* LuOsH6 [R-3m]: HISS (remark: doubtful: the result may have an error that comes from the set-up or the analysis) maximum local spin moment 0.462 μB
* PbAlMn [Pnma]: HSEsol maximum local spin moment 4.207 μB
* CuAgAsO$_4$ [I$\bar{4}$], +3% shear, axes [100] and [001]: r²SCAN maximum local spin moment 0.660 μB, strain energy E$_s$ 0.829 meV atom⁻¹, shear stress τ 0.656 GPa
* CuC$_4$N$_2$H$_4$Cl$_2$ [C2/m], under 3 GPa pressure: r2SCAN+D4 maximum local spin moment 0.606 μB
* Cs2MoF5 [P4/mmm]: DSH (remark: not the ground state) maximum local spin moment 2.663 μB
* MoCs$_2$OF$_5$ [I4mm], under biaxial strain of -3.6% in the (001) plane, other dimensions fixed: PBEsol maximum local spin moment 0.503 μB, strain energy E$_s$ 6.517 meV atom⁻¹, average in-plane stress (tensile positive) -1.536 GPa
* CoAuNa$_2$O$_4$ [Cm]: HSE06 maximum local spin moment 1.738 μB
* Mn$_3$CaO$_6$ [R3]: r2SCAN50 maximum local spin moment 4.407 μB
* SnRhMnTi [F$\bar{4}$3m], with the lattice vectors of TiMnCoSn: mBEEF maximum local spin moment 0.001 μB
* Cu2MnGeSe3Te [Cm]: LAK maximum local spin moment 4.363 μB
* RuLaBa$_2$O$_6$ [P$\bar{1}$], under biaxial strain of +1% in the (100) plane, other dimensions fixed: r²SCAN (remark: not the ground state) maximum local spin moment 1.831 μB, strain energy E$_s$ 2.749 meV atom⁻¹, average in-plane stress (tensile positive) 2.752 GPa; vs observed: unstrained RuLaBa2O6 (P-1): ordered moment 1.96 μB (powder, for Ru, neutron diffraction)
* MgMn3SeSTe2 [Pm], on the lattice of MgCd3SeSTe2: PBEsol maximum local spin moment 4.415 μB